DFT results

1. ReW2TaP4 (space group P-6m2, No. 187): WC (remark: doubtful: it includes the strain energy of another functional's geometry) formation energy -0.5 eV per atom
2. MoReS3Te (space group P3m1, No. 156), under 3 GPa pressure: LDA density of states within about 0.2 eV of the Fermi level 0.335 states/eV per atom
3. Nb3As (space group Pm-3n, No. 223): r2SCAN lattice constant a 5.125 Å, density 8.726 g/cm³, mean distance to the nearest neighbour 2.638 Å
4. Cd5PbSe6 (space group R3, No. 146): PBEsol (remark: without LO-TO splitting) highest zone-center phonon 191 cm⁻¹
5. ordered NbW0.5Mo0.5 (space group Fm-3m, No. 225): HSE06 density of states within about 0.2 eV of the Fermi level 0.530 states/eV per atom, mean Fermi velocity 8.666 10⁵ m/s
6. GaAlAsSb (space group Pmc21), +1% biaxial strain in the (100) plane: r2SCAN (remark: without LO-TO splitting) highest zone-center phonon 344 cm⁻¹
7. ScYSb (space group P4/nmm, No. 129): PBEsol density of states within about 0.2 eV of the Fermi level 0.867 states/eV per atom, shear modulus (Hill average) 44.99 GPa, Young's modulus (Hill average) 112.8 GPa, elastic constant C11 118.8 GPa, elastic constant C12 61.09 GPa, elastic constant C13 42.27 GPa
8. AlGaAgCuO4 (space group I-4, No. 82): PBEsol+U (remark: doubtful: the cell and its end members may not have kept one structure) energy of mixing from Ag2GaAlO4 and Cu2GaAlO4 in the I-4 structure 19.60 meV/atom
9. Zr2PdZn (space group P4/mmm): PBEsol (remark: doubtful) Drude plasma energy (in the basal plane) 4.267 eV
10. Sc3As2S (space group Immm, No. 71), under 5 GPa pressure: r2SCAN lattice constant a 3.751 Å, lattice constant b 5.310 Å, lattice constant c 11.25 Å, density 4.693 g/cm³, mean distance to the nearest neighbour 2.648 Å, shortest distance from Sc to its first shell of neighbours 2.641 Å
11. N (space group Cmcm, No. 63), +3% strain applied along the [010] axis: B1WC calculated smallest direct gap 9.278 eV; vs measured: N2 (Pa-3): optical gap 8.5 eV (film, 6 K, VUV absorption)
12. VAlSr2O6 (space group Fm-3m, No. 225): AM05 hole mass (harmonic mean over directions) 1.071 m_e